DFT results

LaAgSn in #187 by DFT-r2SCAN => atomic volume 26.8 Å3/atom
AgTiPS5 in #2 by r2SCAN+rVV10 => atomic volume 22.5 Å3/atom
La6Co13Tl in #140 by DFT-r2SCAN => atomic volume 19.1 Å3/atom
LaPd4Ag in F-43m by DFT-r2SCAN => atomic volume 18.4 Å3/atom
USnBr6 in #2 by r2SCAN+rVV10 => atomic volume 36.2 Å3/atom
Ba2HfZrSe6 in #225 by r2SCAN+rVV10 => atomic volume 28.4 Å3/atom
WRh6Sb in P4/mmm by DFT-r2SCAN => atomic volume 14.6 Å3/atom
Nd2Al3Ge4 in Cmce by DFT-r2SCAN => atomic volume 20.1 Å3/atom
Hf2TiNi3PdAs4 in #6 by DFT-r2SCAN => atomic volume 16.1 Å3/atom
LaMnC in #2 by DFT-r2SCAN => atomic volume 18.1 Å3/atom
BiCuIrO5 in #9 by DFT-r2SCAN => atomic volume 13.1 Å3/atom
C2H5ClZn in #61 by r2SCAN+rVV10 => atomic volume 10.7 Å3/atom [expt.: volume 11.48 Å³/atom (140 K, diffraction)]
RbNa2AsO4 in #121 by DFT-r2SCAN => atomic volume 15.6 Å3/atom
VNiPt2 in #59 by DFT-r2SCAN => atomic volume 13.4 Å3/atom
LaCoAl in Pnma by DFT-r2SCAN => atomic volume 19.3 Å3/atom
Sc2GeP in Cmcm by DFT-r2SCAN => atomic volume 19.1 Å3/atom
MnV(PO4)2 in #11 by r2SCAN+U => atomic volume 11.8 Å3/atom
GdIn in P4/mmm by DFT-r2SCAN => atomic volume 26.9 Å3/atom [expt.: volume 26.70 Å³/atom (diffraction)]
Pu(OH)2Cl in P21/m by r2SCAN+U => atomic volume 12.7 Å3/atom
SrSbO2Cl in #63 by DFT-r2SCAN => atomic volume 18.8 Å3/atom
Sr2Au4Ga3Al in #115 by DFT-r2SCAN => atomic volume 21.3 Å3/atom
Mg2PdCuGe2 in Ibam by DFT-r2SCAN => atomic volume 17.1 Å3/atom
TaMn2Co3 in #65 by DFT-r2SCAN => atomic volume 12.7 Å3/atom
KBiCuCl5 in #15 by r2SCAN+rVV10 => atomic volume 28.1 Å3/atom
V2CrGa2 in #12 by DFT-r2SCAN => atomic volume 14.1 Å3/atom
Bi2OsO6 in #2 by DFT-r2SCAN => atomic volume 13.0 Å3/atom
BaMn(SO4)2 in #12 by r2SCAN+U => atomic volume 14.6 Å3/atom
C5H16N2O10Te2V2 in #2 by r2SCAN+U+rVV10 => atomic volume 10.1 Å3/atom [expt.: volume 10.32 Å³/atom (100 K, diffraction)]
Tl3Np2PuS6 in #12 by r2SCAN+rVV10 => atomic volume 27.0 Å3/atom
YAl11 in #141 by DFT-r2SCAN => atomic volume 17.7 Å3/atom
Cs3Nd2HoO6 in C2/m by DFT-r2SCAN => atomic volume 19.6 Å3/atom
Tl2Mn2SbSe6 in C2/m by r2SCAN+rVV10 => atomic volume 25.6 Å3/atom